DFT results

Task: estimate the vdW-DF-cx result for a nanosheet of SnO.
Answer: computed band gap 2.43 eV

Q: What does GFN1-xTB (tight binding) give for rhombohedral Ge7Si3 (R3m, rhombohedral) (-0.8% equibiaxial strain in (10-10)) (remark: doubtful: the gap is so narrow that the bands may be inverted)?
A: The hole mass (harmonic mean over directions) is 0.103 m_e.

Q: What does GFN1-xTB (tight binding) give for a nanosheet of WSSe?
A: The lowest optical phonon at the zone centre (negative if imaginary) is 97.40 cm⁻¹.

Q: What does PBEsol give for tetragonal Na2PtH4 (I4/mmm, tetragonal)?
A: The volume is 12.8 Å³/atom.
In experiments on it, the volume is 13.49 Å³/atom (diffraction).

Task: estimate the PBE result for monoclinic Ti2PdNiSi4 (Pm, monoclinic) (uniaxially strained by +3.6% along [001]).
Answer: density of states within about 0.2 eV of the Fermi level 0.511 states/eV per atom

Task: estimate the r2SCAN+rVV10 result for orthorhombic Pd3AlPb2Cl2 (Imm2, orthorhombic) (remark: doubtful: it includes the strain energy of another functional's geometry).
Answer: energy of formation -0.41 eV/atom

Q: What does PET-OMat-S (machine-learned potential) give for tetragonal Sr3Ti2HfO9 (P4/mmm, tetragonal) (+1.5% equibiaxial strain in (001))?
A: The volume is 13.2 Å³/atom.

Q: What does MACE-MPA-0+D3(BJ) (machine-learned potential) give for hexagonal CsNiCl3 (P6_3/mmc, hexagonal) (uniaxially strained by -1.2% along [0001])?
A: The energy relative to the unstrained cell is 0.605 meV/atom and the uniaxial stress, positive in tension is -0.611 GPa.